First-principles data

At the PBEsol level, the MgO3Zr(11-20) surface [R3c] (8.0 Å thick film) (remark: doubtful: it includes the strain energy of another functional's geometry) shows a specific surface energy of 1.68 J m-2.
At the PBEsol level, the (10-10) surface of PdAu [R-3m] (6.5 Å film) shows an E_vac − EF of 5.31 eV.
According to PBEsol, NbO4Ti [I-4m2] has an electronic DOS in a window of about ±0.2 eV centered on the Fermi energy of 0.584 states/eV per atom, a spin polarization near the Fermi level of 53.35 % and a maximum local spin moment of 0.296 μ_B.
At the LDA level, the Al3As2Ga2P3(1 0 0) surface [Imm2] (5.9 Å thick film) (remark: doubtful: it includes the strain energy of another functional's geometry) shows a specific surface energy of 1.03 J m-2.
At the LDA level, AlCu2GaO4 [P-3m1] shows a cell volume per atom of 10.2 Å³ per atom.
According to revPBE, the (110) surface of NaScHgCd [P4mm] (9.8 Å film) (remark: doubtful: it includes the strain energy of another functional's geometry) has a specific surface energy of 0.80 J m-2.
According to WC, V12FeCoNi2 [Fm-3] has an electronic DOS in a window of about ±0.4 eV centered on the Fermi energy of 1.016 states/eV per atom.
According to PBEsol, B6Mg3Ni19Pt [Imm2] has a cell length a of 7.442 angstrom, a b of 10.45 angstrom and a unit-cell parameter c of 7.480 angstrom.
According to HSE06, neutral Sc on the In site (site 1 of 3) in InN2Sc [Pmm2] (simulation box of 24 atoms) has a computed maximum gap around the Fermi energy of 2.437 eV and a computed occupied-unoccupied gap of 2.437 eV.
According to PW91, Cd3SSe2 [Cmc2_1] (remark: doubtful: it includes the strain energy of another functional's geometry) has an enthalpy of formation of -0.63 eV/atom.
At the optB86b-vdW level, the rock-salt NiO(1 1 0) surface (8.6 Å thick film) (remark: doubtful) shows an electronic DOS in a window of about ±0.2 eV centered on the Fermi energy of 0.772 states/eV per atom.
According to revTPSS, MgO10Sn4Zn [Amm2] has a computed maximum gap around the Fermi energy of 1.543 eV and a computed occupied-unoccupied gap of 1.543 eV.
According to HSE06@PBE, the rutile-type O2Si(1 1 0) surface (15.0 Å thick film) has a computed energy band gap of 5.82 eV. As measured, bulk O2Si (P42/mnm) has an optical gap of 8.75 eV (single crystal, 290 K, optical absorption threshold).
According to PBE+D3(BJ), Ba2O9Sn3Sr [P-3m1] has an enthalpy of formation of -2.28 eV/atom.
According to LDA, Ga-site Pb in Al2As3Ga2P [P-4m2] (ε_biaxial = +0.5%, strain plane (001) in the ordered-cell basis, doping level 1/8) has a computed maximum gap around the Fermi energy of 0.510 eV and a computed occupied-unoccupied gap of 0.000 eV.
At the PBE level, Co-site Zn in AgAl4Co [R-3m] (site fraction 1/4) shows a cell length a of 4.162 angstrom, a unit-cell parameter c of 20.85 angstrom, a mean dopant-site bond length (CN = 8) of 2.606 angstrom and a relative change in mean atomic volume of 1.920 %.